DFT results

AgRbB2F8 (space group #38)
functional: DFT (PBEsol)
direction-averaged optical dielectric constant: 1.937
static refractive index n(0) averaged over directions: 1.392

GeTiO4 (100) surface (space group #65), 6.5 Å slab
functional: SevenNet-0 (machine-learned potential)
specific surface energy: 0.32 J/m²

RuWTa2 (space group #123)
functional: r2SCAN meta-GGA
DOS within ~0.4 eV of E_F: 0.463 states/eV per atom

ordered Zr0.5Ti0.5O2, (001) surface slab, film thickness ca. 8 Å, Miller indices {001} in the underlying tetragonal lattice, Se substitution at the outermost O positions
functional: HSE06 hybrid DFT
calculated E_g: 1.93 eV

Hf2VCN2 (space group Imm2)
functional: PET-OMat-S (machine-learned potential)
remark: not the ground state
formation energy: -1.30 eV per atom

FeLaSi (space group #129), V(Fe)[0] center, supercell size: 24 atoms
functional: DFT (PBE)
DOS within ~0.4 eV of E_F: 0.880 states/eV per atom

rock-salt hafnium carbide
functional: DFT (PBE)
remark: doubtful: it includes the strain energy of another functional's geometry
formation energy: -0.96 eV per atom
experiment: formation enthalpy -52.3 kcal/mol (298 K)

Al5N2P2As (11-20) surface (space group #160), 7.1 Å slab
functional: DFT (PBEsol)
VBM depth below vacuum: 5.27 eV

SiS2 (silicon disulfide), (110) surface slab, thickness of about 14 Å, with substitution of the outermost S by Se
functional: HSE06 hybrid DFT
VBM depth below vacuum: 7.03 eV

WTaO4 (100) surface (space group #65), 14.0 Å slab
functional: DFT (PBE)
DOS within ~0.2 eV of E_F: 0.464 states/eV per atom

BeSnP2 (space group I-42d)
functional: PET-MAD-S 1.6 (machine-learned potential)
Hill-averaged shear modulus G_H: 48.74 GPa
aggregate Young's modulus Y (VRH): 119.8 GPa
c11: 120.2 GPa
c12: 49.78 GPa
c13: 51.49 GPa
c33: 118.7 GPa

ZnCdSSe (11-20) surface (space group #160), 10.0 Å slab
functional: PBE+D3(BJ)
electron affinity: 4.04 eV

antifluorite rubidium selenide (111) surface (space group #225), 4.6 Å slab
functional: HSE06@PBE
VBM depth below vacuum: 3.63 eV

NbTaVC3 (space group #44)
functional: DFT (PBE)
formation energy: -0.55 eV per atom

ScInGaN3 (space group P3m1)
functional: PET-OMat-S (machine-learned potential)
Hill-averaged shear modulus G_H: 83.61 GPa
aggregate Young's modulus Y (VRH): 217.0 GPa
c11: 326.8 GPa
c12: 134.9 GPa
c13: 85.14 GPa
c33: 345.8 GPa

Ge3H, sheet, with Cl for the outermost H
functional: MS2
electron affinity: 5.50 eV

sphalerite zinc telluride (110) surface, 17.2 Å slab
functional: RPBE
electron affinity: 3.20 eV
experiment: ZnTe (cubic, F-43m): electron affinity 3.5 eV

rokühnite (H4FeO2Cl2), (110) face, 17.3 Å slab
functional: r2SCAN meta-GGA
remark: doubtful: the cell isn't fully relaxed
largest local spin magnetic moment μ_spin: 3.646 μB

2H-tin disulfide (space group #164), Ga(Sn) center, 11.1% Ga doping, +1.6% biaxial strain in the (0001) plane
functional: PBE+D3(BJ)
length of lattice vector a: 3.728 Å
length of lattice vector c: 5.497 Å
⟨d⟩ from the doped site to its 6 NNs: 2.519 Å
relative change in volume per atom: -3.816 %

C15 Ir2Y (space group #227), Ir(Y)[0] center, supercell size: 24 atoms
functional: DFT (PBE)
DOS within ~0.4 eV of E_F: 0.821 states/eV per atom

HfZr, (11-20) film, about 8 Å thick
functional: r2SCAN meta-GGA
calculated E_g: 0.00 eV

GaAl2AsSb2 (space group Imm2)
functional: MACE-MPA-0 (machine-learned potential)
Hill-averaged shear modulus G_H: 26.96 GPa
aggregate Young's modulus Y (VRH): 69.36 GPa
ν_H: 0.286
H_V (empirical estimate): 4.071 GPa
longitudinal wave velocity of the polycrystalline aggregate: 4.511 km/s
S-wave velocity of the polycrystalline material: 2.469 km/s

NbTiZr (space group #187)
functional: r2SCAN meta-GGA
calculated E_g: 0.00 eV

zinc-blende ZnSe (110) surface, 17.9 Å slab
functional: DFT (PBEsol)
average nearest-neighbor distance: 2.415 Å
film thickness measured between the outermost atomic centers: 16.30 Å
minimum distance between any two atoms: 2.377 Å

Ge2As2Te5 (space group #164)
functional: rev-vdW-DF2
length of lattice vector a: 4.144 Å
length of lattice vector c: 16.69 Å
experiment: a = 4.084, c = 17.01 Å (trigonal)

NbCa3O4 (space group #221)
functional: SevenNet-l3i5 (machine-learned potential)
atomic volume: 13.2 Å3/atom

NiCuAl (space group P3m1), neutral Cu vacancy, 27-atom cell
functional: DFT (PBE)
DOS within ~0.4 eV of E_F: 0.611 states/eV per atom

4H-copper (0001) surface, 6.2 Å slab
functional: DFT (PBEsol)
remark: doubtful
DOS within ~0.2 eV of E_F: 0.352 states/eV per atom

ordered Ge0.25Si0.75 (space group #156), As(Ge) center (next to 1 Ge and 3 Si), substituted fraction x = 1/9
functional: DFT-LDA
remark: doubtful: it includes the strain energy of another functional's geometry
ΔE_sub: 0.45 eV

PdSeO3 (space group P21/m), sheet, 2 layers
functional: HSE06@PBE
VBM depth below vacuum: 6.30 eV

ordered WGe0.5Si1.5 (space group #65)
functional: DFT (PBEsol)
DOS within ~0.4 eV of E_F: 0.161 states/eV per atom

ordered Mg0.2Zn0.8O (space group #139)
functional: B3LYP
calculated minimum direct band gap: 4.590 eV
experiment: Mg0.2Zn0.8O (alloy, Fm-3m): smallest direct gap 4.73 eV (film, abstract says band gap)